Simulation summary

Q: What does HSE06 give for an Y3In2N5(11-20) slab in R-3m (slab thickness = 3.4 Å)?
A: The calculated minimum vertical band gap is 1.536 eV.

Q: What does PBE give for the (110) surface of MgO in Fm-3m (7.4 Å film)?
A: The calculated minimum vertical band gap is 1.957 eV.
Measurements on bulk MgO (rock-salt, Fm-3m) find a band gap of 7.8 eV (approximate).

Task: estimate the LDA result for an isolated sheet of BiSb3Se2Te4 in Cm (3 ML).
Answer: calculated minimum vertical band gap 0.253 eV

Task: estimate the PBE result for wurtzite gallium(III) nitride in P63mc.
Answer: calculated minimum vertical band gap 1.979 eV
As measured, it has a band gap of 3.45 eV (298 K, direct).

Task: estimate the PBE result for the (010) surface of Zn2SSe in Pmc21 (6.8 Å film).
Answer: calculated minimum vertical band gap 1.840 eV

Task: estimate the PBE0 result for the (11-20) surface of Cd2Zn2SeTe3 in R3m (11.1 Å film).
Answer: calculated minimum vertical band gap 2.721 eV

Task: estimate the HSE06 result for an indium(III) nitride(110) slab in F-43m (slab thickness = 10.6 Å).
Answer: calculated minimum vertical band gap 1.144 eV
Measurements on bulk InN (zincblende, F-43m) find a band gap of 0.61 eV (direct).

Q: What does HSE06+D3(BJ) give for an Al2PAs(11-20) slab in R3m (slab thickness = 7.9 Å)?
A: The calculated minimum vertical band gap is 2.290 eV.

Task: estimate the HSE06@PBE result for the (110) surface plane of stishovite (silicon dioxide) in P42/mnm (slab thickness = 11.9 Å).
Answer: calculated minimum vertical band gap 5.985 eV
When bulk SiO2 (P42/mnm) is measured, the optical gap is 8.75 eV (single crystal, 290 K, optical absorption threshold).

Q: What does PBE0@PBE give for the (110) surface of KI in Pm-3m (6.1 Å film)?
A: The calculated minimum vertical band gap is 4.757 eV.
Measurements on bulk KI (Fm-3m) find a band gap of 6.34 eV.

Q: What does PBE give for the (11-20) surface of MgZnO2 in R-3m (7.5 Å film)?
A: The calculated minimum vertical band gap is 0.991 eV.
In experiments on MgZnO2 (alloy, P63mc), the band gap is 4.5 eV (film).

Task: estimate the HSE06 result for an Al4P2AsSb(010) slab in Cm (slab thickness = 10.1 Å).
Answer: calculated minimum vertical band gap 1.559 eV

Task: estimate the vdW-DF2 result for a CaCdS2O8(010) slab in Amm2 (slab thickness = 3.5 Å).
Answer: calculated minimum vertical band gap 3.092 eV

Task: estimate the PBE0@PBE result for a lithium borocarbide(11-20) slab in P63/mmc (slab thickness = 5.5 Å).
Answer: calculated minimum vertical band gap 1.990 eV

Task: estimate the HSE06@PBE result for the (11-20) surface of Ga2AlAs3 in P3m1 (10.0 Å film).
Answer: calculated minimum vertical band gap 1.849 eV

Task: estimate the HSE06 result for the (11-20) surface of CdZn4S3Te2 in R3m (8.3 Å film).
Answer: calculated minimum vertical band gap 2.574 eV

Task: estimate the HSE03 result for an isolated sheet of Al2TeSe in R3m (2 ML).
Answer: calculated minimum vertical band gap 2.385 eV

Task: estimate the HSE06@PBE result for an isolated sheet of In2SeS in P63mc (3 ML).
Answer: calculated minimum vertical band gap 1.593 eV

Q: What does HSE06 give for a TiSnS4(110) slab in Imma (slab thickness = 5.1 Å)?
A: The calculated minimum vertical band gap is 1.778 eV.

Task: estimate the PBE result for a wurtzite cuprous chloride(11-20) slab (slab thickness = 5.7 Å).
Answer: calculated minimum vertical band gap 2.134 eV
Measurements on bulk CuCl (F-43m) find a band gap of 3.3 eV (approximate).

Task: estimate the PBE result for an yttrium(III) oxide(0001) slab in R-3c (slab thickness = 7.5 Å).
Answer: calculated minimum vertical band gap 2.814 eV
In experiments on bulk Y2O3 (bixbyite, Ia-3), the band gap is 5.5 eV.

Q: What does RPBE give for a polar orthorhombic hafnium dioxide(100) slab in Pca21 (slab thickness = 10.4 Å)?
A: The calculated minimum vertical band gap is 4.413 eV.
In experiments on bulk HfO2 (phase not stated), the smallest direct gap is 5.9 eV.

Task: estimate the HSE06@PBE result for a magnesium germanium nitride(11-20) slab in P3m1 (slab thickness = 9.6 Å).
Answer: calculated minimum vertical band gap 2.062 eV
Measurements on MgGeN2 (Pna21) find a band gap of 4.28 eV (film, optical transmittance).

Task: estimate the PBE+D3(BJ) result for SnPtS2Se2 in C2/m.
Answer: calculated minimum vertical band gap 0.953 eV